Calculated properties

Ag₃In₄ (C2/m) | SevenNet-0 (machine-learned potential) | B0: 49 GPa
antifluorite Rb₂O | r²SCAN+D4 | mean atomic volume: 25.5 Å3/atom; vs measured: volume = 25.52 Å³/atom (diffraction)
Cd₂ZnSSe₂ (Cmc2₁), uniaxially strained by -2.4% along [100] | PET-OMat-S (machine-learned potential) | strain energy: 2.620 meV atom⁻¹ | uniaxial stress σ (positive in tension): -1.326 GPa
InGa₃P₄ (P3m1), ε_biax = -1% in the (101̄0) plane | GAM | direction-averaged hole mass mh (harmonic mean): 0.367 m₀
ScAgSnS₄ (Imma) | r2SCAN | calculated smallest direct gap: 0.379 eV
In₆GaAs₇ (R3) | SevenNet-l3i5+D3(BJ) (machine-learned potential) | lowest ω_opt(Γ) (< 0 if imaginary): 52.18 cm^-1
Nb2CoAl4 (Cm), spins alternating (110) planes | HSEsol | calculated band-gap energy: 0.00 eV
HfCr₃C₂N₂ (R3̄m) | HISS (remark: not the ground state) | DOS within ~0.2 eV of EF: 0.210 states/eV per atom | spin polarization near the Fermi level: 88.85 % | largest on-site spin moment: 2.760 Bohr magnetons
Ge₂SnTe₄ (C2/m), ε_biax = -2.4% in the (001) plane, all other strains zero | LDA | calculated band-gap energy: 0.00 eV
MnCo₂Pt₈ (C2/m) | r2SCAN | net magnetic moment μ: 0.95 μB per atom
MgSbAlTe₄ (I4̄) | r2SCAN (remark: doubtful: the cell is unstable against strain in DFT) | elastic constant C11: 35.48 GPa | elastic constant C12: 23.61 GPa | elastic constant C13: 16.59 GPa | elastic constant C33: 28.60 GPa | elastic constant C44: -8.86 GPa
ScCr₂AlO₆ (R3), uniaxially strained by +0.8% along [0001] | LDA+U | mean atomic volume: 9.6 Å3/atom